{"compound": "Co3Ni5B4", "space_group": "Amm2", "method": "PBE", "volume [Å³ per atom]": 8.7}
{"compound": "tetragonal In1 N3 Y2", "space_group": "#139", "method": "PET-OMat-S (machine-learned potential)", "remark": "without LO-TO splitting", "highest zone-center phonon [cm⁻¹]": 536}
{"compound": "Ru2Ni", "space_group": "P63/mmc", "method": "WC", "remark": "doubtful: it includes the strain energy of another functional's geometry", "formation energy [eV per atom]": 0.10}
{"compound": "rock-salt TiN", "system": "+1.5% [111] uniaxial strain", "method": "MEAM (force field)", "remark": "without LO-TO splitting", "highest zone-center phonon [cm⁻¹]": 540}
{"compound": "RbH", "space_group": "Fm-3m", "system": "on the lattice of KH", "method": "MACE-MPA-0 (machine-learned potential)", "shear modulus (Hill average) [GPa]": 9.37, "Young's modulus (Hill average) [GPa]": 25.13, "elastic constant C11 [GPa]": 55.97, "elastic constant C12 [GPa]": 11.52, "elastic constant C44 [GPa]": 4.79}
{"compound": "GdAgPb", "space_group": "P63/mmc", "method": "PET-OMat-S (machine-learned potential)", "elastic constant C44 [GPa]": 33.29, "Poisson's ratio (Hill average)": 0.279, "longitudinal speed of sound in a polycrystal [km/s]": 3.049, "transverse speed of sound in a polycrystal [km/s]": 1.687, "elastic Debye temperature [K]": 190.1}
{"compound": "tetragonal As2 Cu1 Tm1", "space_group": "#129", "method": "PBE", "remark": "not the ground state", "volume [Å³ per atom]": 18.8, "experiment": "volume = 18.15 Å³/atom (295 K, diffraction)"}
{"compound": "tetragonal Cs2 Cu2 Se4 Ti1", "space_group": "#132", "system": "external pressure of 0.5 GPa", "method": "PBEsol", "lattice constant a [Å]": 5.760, "lattice constant c [Å]": 14.13, "density [g/cm³]": 5.363, "mean distance to the nearest neighbour [Å]": 2.676, "shortest distance from Cs to its first shell of neighbours [Å]": 3.611, "longest distance from Cs to its first shell of neighbours [Å]": 4.198, "experiment": "Cs2 Cu2 Se4 Ti1 (P42/mcm) at ambient pressure: a = 5.852 Å (153 K, X-ray diffraction)"}
{"compound": "BiTaO4", "space_group": "I41/a", "method": "PET-OMAD-S (machine-learned potential)", "volume [Å³ per atom]": 13.2, "experiment": "BiTaO4 (Pnna): volume = 13.72 Å³/atom (diffraction)"}
{"compound": "rhombohedral K1 O8 Sb1 V2", "space_group": "#148", "method": "PET-OMat-S (machine-learned potential)", "lowest optical phonon at the zone centre (negative if imaginary) [cm⁻¹]": 21.82}
{"compound": "rhombohedral ordered Mg₀.₅Zn₀.₅O", "space_group": "#166", "method": "LDA", "shear modulus (Hill average) [GPa]": 106.2, "Young's modulus (Hill average) [GPa]": 267.7, "energy relative to the Pmc21 structure [meV/atom]": -80.16}
{"compound": "rhombohedral Pb1 Se5 Zn4", "space_group": "#160", "method": "PET-OMAD-S+D3(BJ) (machine-learned potential)", "formation energy [eV per atom]": -0.49}
{"compound": "orthorhombic Ga1 Pt2 Sb1", "space_group": "#31", "method": "LDA", "density of states within about 0.2 eV of the Fermi level [states/eV per atom]": 0.258}
{"compound": "Ba2ScNbO6", "space_group": "P4/mmm", "system": "on the lattice of Sr2ScNbO6", "method": "PBE", "computed band gap [eV]": 0.36}
{"compound": "ZnSiBi2", "space_group": "P3m1", "system": "on the lattice of ZnSiSb2", "method": "PBE", "density of states within about 0.2 eV of the Fermi level [states/eV per atom]": 0.308, "mean Fermi velocity [10⁵ m/s]": 4.645}
{"compound": "SnPbTe2", "space_group": "R-3m", "method": "MACE-MPA-0 (machine-learned potential)", "remark": "without LO-TO splitting", "highest zone-center phonon [cm⁻¹]": 106, "experiment": "Pb0.5Sn0.5Te (alloy, cubic rocksalt, Fm-3m): highest zone-centre phonon = 29.04 cm⁻¹ (5 K, inelastic neutron scattering)"}
{"compound": "GaAlAsSb", "space_group": "P3m1", "system": "+3.6% uniaxial strain along [1-100]", "method": "PET-MAD-S 1.6 (machine-learned potential)", "remark": "without LO-TO splitting", "highest zone-center phonon [cm⁻¹]": 351}
{"compound": "S1 Se1 Zr1", "system": "nanosheet, biaxial in-plane strain ε = -0.8%", "method": "GFN1-xTB (tight binding)", "hole mass (harmonic mean over directions) [m_e]": 0.464, "energy relative to the unstrained cell [meV/atom]": 1.110, "mean in-plane stress, positive in tension [N/m]": -0.532}
{"compound": "Al3P2As", "space_group": "I-4m2", "system": "on the lattice of Ga3P2As", "method": "LDA", "elastic constant C33 [GPa]": 132.2, "elastic constant C44 [GPa]": 58.89, "Poisson's ratio (Hill average)": 0.293, "longitudinal speed of sound in a polycrystal [km/s]": 7.200, "transverse speed of sound in a polycrystal [km/s]": 3.893, "elastic Debye temperature [K]": 473.4}
{"compound": "Ti6AlSiC4", "space_group": "P-6m2", "method": "PET-OMat-S (machine-learned potential)", "volume [Å³ per atom]": 12.4}
{"compound": "orthorhombic Mo1 Nb1 Si8 Ti2", "space_group": "#25", "method": "PBE", "formation energy [eV per atom]": -0.41}
{"compound": "ScGe2SbS5", "space_group": "P3m1", "method": "rVV10", "volume [Å³ per atom]": 22.2}
{"compound": "monoclinic Pt4 Si3 Ti1", "space_group": "#6", "method": "rSCAN", "density of states within about 0.2 eV of the Fermi level [states/eV per atom]": 0.319}
{"compound": "Ca2CuFeO4", "space_group": "P4/mmm", "system": "+1.2% biaxial strain in the (001) plane", "method": "RPBE", "density of states within about 0.2 eV of the Fermi level [states/eV per atom]": 0.304, "spin polarisation near the Fermi level [%]": -52.59, "largest spin moment on one atom [μB]": 3.028}
{"compound": "orthorhombic S5 Ta2", "space_group": "#65", "system": "external pressure of 3 GPa", "method": "LDA", "density of states within about 0.2 eV of the Fermi level [states/eV per atom]": 0.539}
{"compound": "cubic perovskite PbTiO₃", "system": "external pressure of 8 GPa", "method": "r2SCAN", "volume [Å³ per atom]": 11.8, "experiment": "PbTiO3 (P4mm) at ambient pressure: volume = 12.62 Å³/atom (298 K, diffraction)"}
{"compound": "trigonal ordered GaTe₀.₂₅Se₀.₂₅S₀.₅", "space_group": "#156", "system": "biaxial ε∥ = +0.8%, (0001) plane", "method": "PBE+D3(BJ)", "computed smallest direct gap [eV]": 0.248}
{"compound": "cubic ordered Ga₀.₇₅Al₀.₂₅N", "space_group": "#215", "system": "-1% [111] uniaxial strain", "method": "GFN1-xTB (tight binding)", "volume [Å³ per atom]": 12.7}
{"compound": "tetragonal ordered CaZr₀.₅Ti₀.₅O₃", "space_group": "#123", "method": "SevenNet-0 (machine-learned potential)", "lowest optical phonon at the zone centre (negative if imaginary) [cm⁻¹]": -214.7}
{"compound": "tetragonal Ga1 O6 Sr2 V1", "space_group": "#123", "method": "PW91", "density of states within about 0.2 eV of the Fermi level [states/eV per atom]": 0.085}
{"compound": "F1 H6 P1 Si1", "system": "nanosheet", "method": "HSE06@PBE", "remark": "doubtful", "electron affinity [eV]": 1.98}
{"compound": "cubic C4 Mo3 Ta1", "space_group": "#221", "system": "using the TaV₃C₄ cell parameters", "method": "r2SCAN", "bulk modulus [GPa]": 508}